First-principles data

[r2SCAN] A15 V3Ir (Pm-3n): DOS near E_F (about ±0.4 eV) = 0.704 states/eV per atom
[r2SCAN] Ti2CoAl2 (I4mm, No. 107), neutral vacancy on the aluminum sublattice (4-fold site), 25-atom supercell: average nearest-neighbor outward relaxation at the defect site = 0.004 Å, largest host-atom relaxation distance = 0.069 Å
[PBEsol] PbZn2CdSSe3 (Pmm2, No. 25): hole conductivity effective mass (directional harmonic mean) = 0.662 m₀, highest Γ-point phonon frequency of the simulation cell = 274.1 cm-1
[r2SCAN] β-WP2: length of lattice vector a = 3.183 Å, b lattice parameter = 11.17 Å, lattice constant c = 4.991 Å [measured: a = 3.165, b = 11.16, c = 4.973 Å (diffraction, on the paper's own axes)]
[r2SCAN] CeH2P2O6, Ta substituting for Ce in a sheet, 1 in 4: total spin moment m_s of the cell = 1 μ_B, maximum spin magnetic moment on a single atom = 0.332 μ_B
[HSEsol] ordered Cd0.5Hg0.5S0.25Te0.75(11-20) surface (R3m, No. 160), 11.2 Å thick film: E_vac − E_CBM = 4.42 eV
[PBEsol] Mg5Rh4Ga2 (P-1): DOS near E_F (about ±0.4 eV) = 0.273 states/eV per atom, G_H = 42.93 GPa, E_VRH = 113.7 GPa, Poisson's ratio from the Hill-averaged bulk and shear moduli = 0.324, v_L (polycrystal) = 5.092 km/s, polycrystalline transverse sound velocity = 2.598 km/s
[PBEsol+D3] Li2H6S3O (Cm, No. 8) (remark: doubtful: it includes the strain energy of another functional's geometry): enthalpy of formation = -0.73 eV per atom
[rVV10] ordered Sn0.5Ge0.5S0.75Se1.25 (Pm, No. 6), 2D sheet, 2 ML (remark: doubtful): E_vac − E_CBM = 6.05 eV
[PET-OMat-S (machine-learned potential)] Mn8FeCoPt6 (Fmmm, No. 69) (remark: not the ground state): bulk modulus B_0 = 109 GPa
[HSE06] Ba4Ca5 (I4/mmm, No. 139), strontium incorporated on the barium sublattice, substitution level 1/12: energy of substitution = -0.02 eV
[r²SCAN+rVV10] YZr4Ru5(101) surface (P4/mmm, No. 123), 9.6 Å thick film: DOS near E_F (about ±0.2 eV) = 0.402 states/eV per atom
[AM05] CaIrO3 (P6322), Pt substituting for Ir, 1 in 6 (remark: doubtful: it includes the strain energy of another functional's geometry): energy of substitution = 0.66 eV
[evGW0@PBEsol] ordered WSe0.5Te1.5 (P2_1/m, No. 11): calculated band gap E_g = 1.11 eV
[r²SCAN+SOC] Ba2Mg4GaSn3 (P-4m2, No. 115): DOS near E_F (about ±0.4 eV) = 0.333 states/eV per atom
[r2SCAN] MoB3 (R-3m, No. 166), carbon incorporated on the boron sublattice, substitution level 1/24: energy of substitution = 1.12 eV